When Ga4PAs3 (alloy, F-43m) is measured, the band gap is 1.72 eV (film, photoluminescence). Ga4PAs3 (space group Amm2, #38) (+3.6% [100] uniaxial strain, lateral dimensions fixed) was studied in HSE06@PBE, where its theoretical bandgap energy equals 0.73 eV. Within DFT-PBE, TiPtNi2Si4 (space group Pm, #6) (in the unit cell of ZrPtNi2Si4) is found to have a theoretical bandgap energy of 0.00 eV. HfTiB2 (space group Pmn21, #31) was studied in DFT-PBEsol, where its theoretical bandgap energy equals 0.00 eV. When unstrained C (diamond, Fd-3m) is measured, the band gap is 5.4 eV (298 K). carbon (C) (space group Fd-3m, #227) (ε_biax = +3% in the (001) plane, all other strains zero) was studied in r2SCAN+D3(BJ)-ATM, where its theoretical bandgap energy equals 3.47 eV. Within DFT-PBEsol, CsVBr3 (space group P63/mmc, #194) (biaxial ε_∥ = +4.5%, (10-10) plane) (remark: not the ground state) is found to have a theoretical bandgap energy of 0.62 eV. Within HSEsol, Mg2AsCl (space group R3m, #160) (+2.25% [0001] uniaxial strain, lateral dimensions fixed) is found to have a theoretical bandgap energy of 0.54 eV. Within DFT-PBE, BaSrSi4 (space group I-4m2) (-0.75% biaxial strain in the (001) plane) is found to have a theoretical bandgap energy of 0.00 eV. Within DFT (LDA), a sheet of In6Se5S (-1.2% biaxial strain in its plane) is found to have a theoretical bandgap energy of 1.96 eV.